First-principles data

At the PET-MAD-S 1.6+D3(BJ) (machine-learned potential) level, trigonal WSTe (space group P-3m1) shows a volume of 21.5 Å³/atom. According to MS1, orthorhombic strontium zinc oxide (space group Pnma) (remark: doubtful: it includes the strain energy of another functional's geometry) has an energy of formation of -2.15 eV/atom. At the HSE06 level, LaMo2Si2C (space group P4/mmm) (+0.8% uniaxial strain along [110]) shows a theoretical band gap of 0.00 eV. According to r2SCAN, trigonal Al₃PBi₂ (space group P3m1) has an energy of formation of -0.13 eV/atom. At the r2SCAN+SOC level, monoclinic Y₃ScGe₄ (yttrium scandium germanide) (space group Cm) shows a density of states within about 0.4 eV of the Fermi level of 0.476 states/eV per atom and an energy of mixing from ScGe and YGe in the Cmcm structure of 22.88 meV/atom. According to r2SCAN, monoclinic Ir₂PtCuAl₂ intermetallic (space group C2) has an energy of formation of -0.53 eV/atom. According to r2SCAN, hexagonal Zr₃C₂As (space group P6₃/mmc) (same cell size and shape as Ti₃C₂As) has a resistivity from phonons at 300 K (in the basal plane) of 21.33 μΩ cm, a resistivity from phonons at 300 K (along c) of 23.66 μΩ cm, an electron-phonon coupling constant λ of 0.526 and an electrons' mean free path at 300 K of 6.422 nm. At the HSE06 level, MoIr2Zn (space group P4/mmm) shows a density of states within about 0.2 eV of the Fermi level of 0.368 states/eV per atom, a mean Fermi velocity of 8.276 10⁵ m/s, a shear modulus (Hill average) of 147.5 GPa, a Young's modulus (Hill average) of 373.7 GPa, an elastic constant C11 of 532.6 GPa and an elastic constant C12 of 120.3 GPa. At the HSE06 level, cubic TiNbZn₄ intermetallic (space group F-43m) shows an energy of formation of -0.11 eV/atom. According to r2SCAN+D3(BJ), CF5NS2 (space group P-1) (at 4 GPa) has a lowest optical phonon at the zone centre (negative if imaginary) of 61.74 cm⁻¹. At the DD-RSH-CAM level, tetragonal aluminum nitride (space group P4₂/mnm) (under uniaxial strain of +1.5% in the [110] direction) shows a theoretical smallest direct gap of 5.971 eV. In the lab, AlN (F-43m) shows a smallest direct gap of 5.93 eV (film, spectroscopic ellipsometry). At the rVV10 level, BaGe2Br6 (space group C2/m) (on the lattice of PbGe2Br6) shows a theoretical smallest direct gap of 2.469 eV.